Simulation summary

formula & space group & case & theory & remark & result & experiment \\
\hline
Al4Se3S & P3m1 & - & PBE+D3(BJ) & - & elastic stiffness constant C13 9.66 GPa; elastic stiffness constant C33 37.40 GPa; elastic stiffness constant C44 8.57 GPa & - \\
tetragonal Sn3CuO4 & P4mm & -0.5% biaxial strain in the (001) plane & rev-vdW-DF2 & - & lattice parameter a 3.825 angstrom; c-axis lattice parameter 9.116 angstrom; theoretical density 6.021 g cm⁻³; mean NN distance 2.130 angstrom; minimum first-shell coordination distance d_min of Sn 2.236 angstrom; d_max from Sn to its first coordination shell 2.253 angstrom & - \\
hexagonal BePbS2 & P-6m2 & - & r2SCAN+rVV10 & - & formation energy per atom -0.66 eV atom⁻¹ & - \\
rhombohedral ordered AlP0.5As0.5 & R3m & - & DFT-PBE & without LO-TO splitting & top zone-centre optical mode 408 cm-1 & - \\
monoclinic ordered GaP0.375As0.375Sb0.25 & Pm & +1.8% shear strain between [001] and [010] & DFT-PBEsol & doubtful: the gap is so narrow that the bands may be crossed or inverted & calculated direct band gap 0.070 eV & - \\
InAlPAs & P3m1 & +0.5% biaxial strain in the (0001) plane & GFN1-xTB (tight binding) & without LO-TO splitting & top zone-centre optical mode 407 cm-1 & - \\
spinel In2ZnO4 & - & +2% uniaxial strain along [111] & DFT-PBE & doubtful & orientationally averaged effective hole mass (harmonic average) 1.576 mₑ & - \\
tetragonal MoW2O9 & P4/mmm & at 1.5 GPa & DFT-PBE & - & lattice parameter a 3.821 angstrom; c-axis lattice parameter 11.46 angstrom; theoretical density 6.028 g cm⁻³; mean NN distance 1.909 angstrom; minimum first-shell coordination distance d_min of W 1.911 angstrom; d_max from W to its first coordination shell 1.915 angstrom & - \\
rhombohedral Hg3Ca2Ge & R-3m & +2% uniaxial strain along [11-20] & DFT-PBEsol & - & volume per atom 22.7 A^3/atom & - \\
C & Fd-3m & - & DFT-PBEsol & - & volume per atom 5.7 A^3/atom & volume = 5.67 Å³/atom (diffraction) \\
monoclinic ordered Sn0.25Ge0.5Si0.25O2 & C2/m & +1% biaxial strain in the (001) plane & DFT-r2SCAN & - & orientationally averaged effective hole mass (harmonic average) 1.413 mₑ; strain energy per atom 2.357 meV atom⁻¹; direction-averaged in-plane stress σip (positive for tension) 4.291 GPa & - \\
tetragonal NiMgTe2 & P-4m2 & - & DFT-r2SCAN & - & calculated bandgap 0.00 eV & - \\
tetragonal ordered In0.2Ga0.8N & I-4m2 & - & revPBE+D3(BJ) & - & formation energy per atom -0.37 eV atom⁻¹ & - \\
tetragonal TaK3O8 & I-42m & +1.6% biaxial strain in the (001) plane, other dimensions held & DFT-r2SCAN & - & electron effective mass m* 1.50 mₑ & - \\
tetragonal ordered Hf0.25Zr0.75O2 & P-4m2 & - & AM05 & - & volume per atom 11.0 A^3/atom & - \\
2H-CuAlO2 & P63/mmc & at 12 GPa & HSEsol & - & calculated bandgap 3.66 eV & - \\
trigonal MoTaSSe3 & P3m1 & -2% biaxial strain in the (0001) plane & PBE+D3(BJ) & - & lattice parameter a 3.255 angstrom; c-axis lattice parameter 12.56 angstrom; theoretical density 7.867 g cm⁻³; mean NN distance 2.504 angstrom; minimum first-shell coordination distance d_min of Ta 2.444 angstrom; d_max from Ta to its first coordination shell 2.575 angstrom & - \\
tetragonal Ti2PbSrO6 & P4/mmm & +2% biaxial strain in the (001) plane & r2SCAN+rVV10 & - & strain energy per atom 10.55 meV atom⁻¹; direction-averaged in-plane stress σip (positive for tension) 7.099 GPa & - \\
monoclinic NiFe5 & C2/m & - & PET-OMat-S (machine-learned potential) & - & formation energy per atom 0.02 eV atom⁻¹ & - \\
TiAl & P-6m2 & - & DFT-PBEsol & without LO-TO splitting & top zone-centre optical mode 343 cm-1 & - \\
Hf2PtS5Se & - & sheet, +1% uniaxial strain in its plane, at right angles to a shortest lattice vector & DFT-PBE & doubtful & E_vac − E_VBM 5.93 eV & - \\
cubic Li3Sb & Fm-3m & on the lattice of Li3Bi & PET-OMat-S (machine-learned potential) & - & min. optical phonon freq. at Γ (imag. as negative) 126.9 cm-1 & - \\
tetragonal GaAlCdS4 & I-4 & -3% biaxial strain in the (110) plane, other dimensions held & MACE-MPA-0 (machine-learned potential) & - & strain energy per atom 13.82 meV atom⁻¹; direction-averaged in-plane stress σip (positive for tension) -3.361 GPa & - \\
HfSnTe2Se2 & C2 & +1.5% uniaxial strain along [100] & DFT-PBE & doubtful & orientationally averaged effective hole mass (harmonic average) 0.935 mₑ & - \\
monoclinic Al2Ga4P3Sb3 & Pm & - & PET-OMat-S (machine-learned potential) & without LO-TO splitting & top zone-centre optical mode 390 cm-1 & - \\
ZnTe & - & +3.6% biaxial strain in the (001) plane & PBEsol+D3 & - & electron effective mass m* 0.06 mₑ & unstrained ZnTe (cubic, F-43m): electron mass = 0.122 m_e \\
orthorhombic ordered Ba0.5Sr0.5ZrO3 & Pmm2 & -2% uniaxial strain along [100] & PET-OMat-S (machine-learned potential) & - & strain energy per atom 4.810 meV atom⁻¹; uniaxial tensile stress (negative in compression) -5.026 GPa & - \\
SnZrS2Se2 & - & 2D form & DFT-PBE & doubtful: the gap is so narrow that the bands may be crossed or inverted & calculated direct band gap 0.832 eV & - \\
CsCNS & Pnma & - & DFT-PBEsol & - & calculated direct band gap 4.201 eV & - \\
cubic perovskite CaCsCl3 & Pm-3m & -1.5% biaxial strain in the (110) plane & GW (G0W0@PBE) & - & calculated bandgap 7.94 eV & - \\
trigonal VMo3S7Se & P3m1 & -1% biaxial strain in the (0001) plane & rev-vdW-DF2 & - & volume per atom 17.7 A^3/atom & - \\
InBPAs & R3m & - & PBE0@PBE & doubtful: the step to a band edge, which was taken from another method's bands, may not hold here & calculated direct band gap 1.430 eV & - \\